Calculated properties

Task: estimate the DFT-PBEsol result for tetragonal AgAlMg2Se4 (I-42m, no. 121).
Answer: second-order elastic constant C33 63.56 GPa, second-order elastic constant C44 22.06 GPa, Poisson's ratio (Voigt–Reuss–Hill average) 0.363, vL (polycrystal) 4.263 km/s, polycrystalline shear wave velocity 1.979 km/s and elastic Debye temperature θD 226.7 K

Task: estimate the DFT-r2SCAN result for Si3GeSn2 (P3m1) (-0.75% biaxial strain in the (0001) plane).
Answer: energy relative to the unstrained structure 1.495 meV per atom and average in-plane stress (σxx + σyy)/2 (tensile > 0) -1.222 GPa

Q: What does HSE06+D3(BJ) give for α-arsenic telluride (C2/m, no. 12) (-4.5% [001] uniaxial strain)?
A: The calculated direct gap Eg,dir is 0.712 eV, the energy relative to the unstrained structure is 8.139 meV per atom and the applied uniaxial stress (σ > 0 for tension) is -2.116 GPa.
In the lab, unstrained As2Te3 (monoclinic, C2/m) shows a band gap of 1.0 eV (0 K).

Task: estimate the revPBE0 result for monoclinic Rb2SbTe4Y (P2/m, no. 10) (keeping the K2YSbTe4 lattice).
Answer: calculated E_gap 2.38 eV

Task: estimate the DFT-PBEsol result for orthorhombic MoNi (Pmma, no. 51).
Answer: V/N 12.7 Å³ per atom

Q: What does MACE-MPA-0 (machine-learned potential) give for tetragonal CaMnPtSi2 (I-4m2, no. 119)?
A: The ΔEf is -0.73 eV per atom.

Task: estimate the vdW-DF-cx result for cubic AgBr3INa3 (Pm-3m, no. 221).
Answer: highest Γ-point phonon frequency of the simulation cell 209.0 cm-1

Q: What does DFT-PBEsol give for NaLi2MoF6 (R-3) (+3% uniaxial strain along [0001]) (remark: without LO-TO splitting)?
A: The highest optical phonon frequency at Γ is 521 cm-1.

Q: What does SevenNet-0+D3(BJ) (machine-learned potential) give for orthorhombic HgSeSi (Pmn21, no. 31) (remark: doubtful: it relaxed to a cell whose proportions differ from the given one's by over 8%)?
A: The highest Γ-point phonon frequency of the simulation cell is 310.6 cm-1.

Q: What does DFT-r2SCAN give for monoclinic O6SbSnTa (C2, no. 5)?
A: The average distance from Sb to its 6 nearest neighbors is 1.995 angstrom and the average distance from Ta to its 6 nearest neighbors is 2.011 angstrom.

Task: estimate the BLYP result for wolframite-type ScNbO4 (P2/c).
Answer: calculated E_gap 3.38 eV
Measurements on ScNbO4 (P2/c) find a band gap of 4.8 eV (monoclinic wolframite-type, powder, UV-vis diffuse reflectance).

Task: estimate the DFT-HSE06 result for orthorhombic Al3AsGa2P4 (Imm2, no. 44) ((010) plane strained biaxially by +1.2%).
Answer: calculated direct gap Eg,dir 2.207 eV

Q: What does BLYP give for Fe2Co3Mn (P4mm)?
A: The D(E) averaged from about 0.2 eV below to about 0.2 eV above EF is 1.491 states/eV per atom, the spin polarisation in the vicinity of the Fermi level is -16.80 % and the largest local magnetic moment (spin contribution) is 2.536 μB.

Task: estimate the SevenNet-l3i5 (machine-learned potential) result for rhombohedral In2Ni3Sn (R32, no. 155).
Answer: V/N 17.7 Å³ per atom

Task: estimate the SCAN result for trigonal CN4Ta3Zr2 (P3m1, no. 156) (keeping the Ta3Nb2CN4 lattice).
Answer: D(E) averaged from about 0.2 eV below to about 0.2 eV above EF 0.465 states/eV per atom

Q: What does HSE03 give for cubic ordered Hf0.75Ti0.25C (Pm-3m, no. 221)?
A: The calculated E_gap is 0.00 eV.